DFT results

Compound; Space group; Case; experimental value; Method; Remark; Calculated lowest direct bandgap [eV]
K2ReH9; P-62m; -; -; r²SCAN0; -; 7.52
cotunnite-type PbBr2; Pnma; on the r2SCAN+rVV10 structure; band gap 4.1 eV (8 K, two-photon excitation spectroscopy); QSGW; -; 5.61
ZrSeS; P3m1; on the r2SCAN+rVV10 structure; -; G₀W₀@r²SCAN; -; 2.26
beta-Ga2Se3; Cc; on the r2SCAN structure; band gap 1.98 eV (β, 300 K, electrical); PBE0; -; 2.75
double perovskite Ca2InNbO6; -; -; -; r²SCAN0; -; 6.59
rock-salt NaBr; -; -; band gap 7.5 eV (NaCl structure); PBEsol; -; 4.07
NaH3Se2O6; P2_1/c; on the r2SCAN structure; optical gap 4.95 eV (α, single crystal, 293 K, optical absorption edge); B3LYP; -; 6.30
Ba2SmInTe5; Cmc21; -; -; r2SCAN; 4f levels left out; 1.07
Pb2O3; P2_1/c; on the r2SCAN structure; -; HLE17; -; 1.47
Tl3AsSe3; R3m; on the r2SCAN+rVV10 structure; band gap 1.3 eV; r²SCANh; -; 1.19
In2Te3; Imm2; on the r2SCAN+rVV10 structure; In2Te3 (F-43m): smallest direct gap 1.14 eV (298 K); DD-RSH-CAM with spin-orbit coupling; -; 1.02
CdP4; P21/c; -; band gap 1.0 eV (monoclinic); r²SCANh; -; 1.25
Pb4(BO3)2(SO4); P2_1/c; -; band gap 4.03 eV (monoclinic); LAK; -; 3.56
uvarovite (Ca3Cr2Si3O12); -; -; -; revPBE; -; 2.25
NaCl-type KH; -; -; -; HSE06+D3; -; 4.53
Li2In2SiSe6; Cc; -; optical gap 2.54 eV (at an unstated temperature); vdW-DF-cx; -; 1.44
BaZnF4; Cmc2_1; -; -; MS2; -; 4.95
Tm2CdS4; Fd-3m; on the r2SCAN structure; band gap 2.4 eV (spinel); r²SCAN0; 4f levels left out; 3.11
Ca12Al14O33; I-4; on the r2SCAN structure; Ca12Al14O33 (C12A7, I-43d): band gap 7.0 eV; r²SCAN0; -; 4.03
IrS2; Pnma; -; optical gap 0.9 eV (orthorhombic, polycrystal, p-type); r²SCANh; -; 1.34
Ba2B10O17; P-1; -; -; RPBE; it relaxed far from the starting structure; 5.75
LiBO2; P2_1/c; -; optical gap 7.56 eV (vacuum-UV transmission cutoff); r²SCAN0; -; 8.64
vacancy-ordered double perovskite Cs2TeBr6; Fm-3m; -; -; r2SCAN; -; 2.46
orthorhombic Sb2S3; -; -; smallest direct gap 1.72 eV (single crystal, optical absorption); HSE06; -; 2.08
CsTmCdTe3; Cmcm; -; band gap 2.01 eV (orthorhombic); r2SCAN; 4f levels left out; 1.96
orthorhombic K3SbS4; -; -; -; optB88-vdW; -; 2.01
Na2Ta4O11; R-3c; -; smallest direct gap 4.5 eV (powder, UV-vis diffuse reflectance); HSE06; -; 5.20
orthorhombic SmAlO3; -; -; -; HSE06+D3; 4f levels left out; 6.24
chalcopyrite LiInTe2; -; on the r2SCAN+rVV10 structure; band gap 1.46 eV (chalcopyrite); G₀W₀@r²SCAN, plus r²SCAN's shift by spin-orbit coupling; -; 2.49
rock-salt YN; -; on the r2SCAN structure; smallest direct gap 1.45 eV (powder, optical absorption edge); HISS; -; 2.14
tetragonal perovskite PbTiO3; -; -; -; rev-vdW-DF2; -; 2.52
K3NaSn3Se8; P4/nbm; on the r2SCAN+rVV10 structure; -; mBJ; -; 2.25